Simulation summary

In the lab, unstrained RbCl (NaCl structure, Fm-3m) shows a band gap of 8.35 eV. Within HSE06@PBE, RbCl (rubidium chloride) (space group Pm-3m) (-2.4% biaxial strain in the (110) plane) is found to have a calculated smallest direct gap of 6.603 eV.

Zn3GeO4 (space group Cm) was studied in DFT-PBEsol, where its volume equals 12.7 Å³/atom.

Within DFT-PBE, M'-yttrium tantalate (space group P2/c) (-2.4% biaxial strain in the (001) plane, other dimensions held) is found to have a hole mass (harmonic mean over directions) of 1.880 m_e and a mean in-plane stress, positive in tension of -8.441 GPa.

Within DFT-PBEsol, In3AlB2N6 (space group Cm) is found to have a volume of 11.5 Å³/atom.

PtPdTe4 (space group P2/m) was studied in rSCAN (remark: doubtful: it includes the strain energy of another functional's geometry), where its energy of formation equals -0.37 eV/atom.

Within DFT-PBE, HfSi5N8 (space group I-4) (remark: doubtful) is found to have a hole mass (harmonic mean over directions) of 2.157 m_e.

Hf3NbO8 (space group P-4m2) was studied in DFT-PBEsol, where its energy of formation equals -3.34 eV/atom.

An atomically thin sheet of InOCl (indium oxychloride) was studied in DFT-HSE06, where its electron affinity equals 4.74 eV.

ZrWC2 (space group P-6m2) (+2% biaxial strain in the (0001) plane) was studied in DFT-PBEsol (remark: without LO-TO splitting), where its top optical phonon equals 672 cm-1.

Within DFT-PBEsol, Ag3Pt (space group Pm-3m) (+0.75% biaxial strain in the (001) plane) is found to have a density of states within about 0.2 eV of the Fermi level of 0.297 states/eV per atom, a mean Fermi velocity of 8.253 10⁵ m/s, an energy relative to the unstrained cell of 0.336 meV/atom and a mean in-plane stress, positive in tension of 0.627 GPa.

W2SiGe (space group C2/m) was studied in LAK, where its volume equals 15.1 Å³/atom.

Within DFT-HSE06, HfSn3O8 (space group C222) (on the lattice of HfTi3O8) is found to have a calculated band gap of 5.49 eV.

As measured, Si3N4 (P63/m) has a highest zone-centre phonon of 1047 cm⁻¹ (Raman). Within DFT-r2SCAN, β-Si3N4 (space group P63/m) (remark: without LO-TO splitting) is found to have a top optical phonon of 1069 cm-1.

MoCoB (space group Pnma) was studied in DFT-PBE, where its energy of formation equals -0.45 eV/atom.

rhombohedral potassium iodate (space group R3m) (started as R3) was studied in PBE+D3, where its energy relative to the P1 structure equals 4.37 meV/atom.

ZnSnO3 (zinc metastannate) (space group C2/m) (+3% uniaxial strain along [001]) was studied in DFT-PBE, where its longest distance from O to its first shell of neighbours equals 2.229 Å and its mean transverse strain equals -0.871 %.